## TaV2Ge2 (space group P4/mbm)
MS0 results
remark: doubtful: it includes the strain energy of another functional's geometry
energy of formation: -0.33 eV per atom

## Co4Hf3Si4 (space group Immm), neutral Hf vacancy (V_Hf) (6-fold site), relative to the pure elements, supercell of 33 atoms
DFT-r2SCAN results
defect formation energy: 3.81 eV

## Zn7Pt (space group Fm-3m)
DFT-PBEsol results
bulk modulus: 123 GPa

## dicalcium stannate(100) surface (space group Pbam), 5.7 Å thick layer
r2SCAN+rVV10 results
calculated band gap: 1.90 eV
observed: bulk Ca2SnO4 (Pbam): band gap 5.05 eV

## AgZnAu10Sb2 (space group I4/mmm)
DFT (LDA) results
remark: doubtful: it includes the strain energy of another functional's geometry
energy of formation: 0.09 eV per atom

## Y2SSe2(010) surface (space group Immm), 5.6 Å thick layer
PET-OMat-S (machine-learned potential) results
surface energy: 0.32 J/m²

## Zn2ZrHf5O2 (space group Amm2)
MACE-MPA-0 (machine-learned potential) results
bulk modulus: 163 GPa

## AgS2 (space group Cc), neutral Ag-on-S antisite defect (Ag_S) (site 4 of 4), supercell size: 36 atoms
DFT-HSE06 results
calculated widest gap near the Fermi level: 1.423 eV
calculated gap between filled and empty levels: 0.000 eV

## TiSnS3Se, neutral Se vacancy (next to 2 Sn and 1 Ti) in a sheet, 36-atom cell
DFT-r2SCAN results
remark: doubtful
ionization potential: 5.67 eV

## Cu2LaMg, (10-10) slab, ≈8 Å thick, Cu → Co substitution at the outermost Cu sites
HSE03 results
net moment: 0.35 μB per atom

## Ba3MgLa3Se8 (space group R-3m), neutral Mg-on-Se antisite (5-fold site), 30-atom cell, from the pure elements
DFT-PBEsol results
defect formation energy: 4.87 eV

## americium monoantimonide (space group R-3m), Y incorporated on the Am sublattice (Y_Am), 1/14 substitution
DFT-PBEsol results
substitution energy: -0.75 eV

## Ti5Se4 (space group I4/m)
TM results
calculated band gap: 0.00 eV

## LaSrSi4(100) surface (space group I-4m2), 4.4 Å thick layer
DFT-HSE06 results
calculated band gap: 0.00 eV

## AlAg2La8(110) surface (space group C2/m), 4.9 Å thick layer
DFT-HSE06 results
remark: doubtful: it includes the strain energy of another functional's geometry
surface energy: 0.77 J/m²

## silver aluminum oxide (space group Pna2_1), Ca incorporated on the Ag sublattice (Ca_Ag), 1/8 substitution
DFT-PBEsol results
substitution energy: -4.91 eV

## B4As3P (space group P6_3mc)
WC results
calculated band gap: 1.01 eV

## Hf2MgO5(001) surface (space group Cmcm), 10.4 Å thick layer
HSE06@PBE results
electron affinity: 1.50 eV

## NbS2 (space group P-6m2)
HSE06+D3(BJ) results
calculated band gap: 0.00 eV
observed: NbS2 (2H, P63/mmc): band gap 0 eV (a metal, no gap)

## G-phase Al12Mn, vanadium incorporated on the Mn sublattice, 1/4 substitution
DFT-r2SCAN results
lattice constant a: 7.442 Å
mean distance from the doped site to its 12 nearest neighbours: 2.666 Å
change in volume per atom: 1.097 %

## MgCaGe(100) surface (space group Pnma), 14.8 Å thick layer
DFT-r2SCAN results
electron affinity: 1.78 eV

## AgRh2Sr6(11-20) surface (space group P-31m), 14.7 Å thick layer
DFT-r2SCAN results
surface energy: 0.61 J/m²

## KHSe3(001) surface (space group P-1), 6.3 Å thick layer
DFT-r2SCAN results
calculated band gap: 1.61 eV

## Sr2CoReO6 (space group P21/c)
BEEF-vdW results
remark: not the ground state
largest spin moment on one atom: 2.334 μB

## monoclinic scandium oxide fluoride
DFT-PBEsol results
volume: 11.2 Å³ per atom
observed: volume 11.46 Å³/atom (diffraction)

## K3OBr (space group P4/mbm)
DFT-r2SCAN results
lattice constant a: 7.319 Å
lattice constant c: 5.220 Å

## RhCa2(101) surface (space group I4/mcm), 4.6 Å thick layer
r2SCAN+SOC results
calculated band gap: 0.00 eV

## GaPd2Y(110) surface (space group Pnma), 7.6 Å thick layer
DFT-HSE06 results
remark: doubtful: it includes the strain energy of another functional's geometry
surface energy: 1.28 J/m²

## La2Cu2O5 (space group C2/m)
PBEsol+DMFT results
largest instantaneous moment of a d shell: 0.852 μB

## Cs2PbF2Cl2 (space group I4/mmm)
DFT-PBEsol results
elastic constant C13: 8.73 GPa
elastic constant C33: 35.15 GPa
elastic constant C44: 5.17 GPa
Poisson's ratio (Hill average): 0.303
longitudinal speed of sound in a polycrystal: 2.851 km/s
transverse speed of sound in a polycrystal: 1.514 km/s

## MnRbSe2(100) surface (space group I-4m2), 5.9 Å thick layer
DFT-PBEsol results
mean distance to the nearest neighbour: 2.589 Å
distance between the film's outermost nuclei: 4.627 Å
shortest distance between two atoms: 2.173 Å

## CaSrSi(110) surface (space group F-43m), 12.9 Å thick layer
HSE12s results
calculated smallest direct gap: 0.732 eV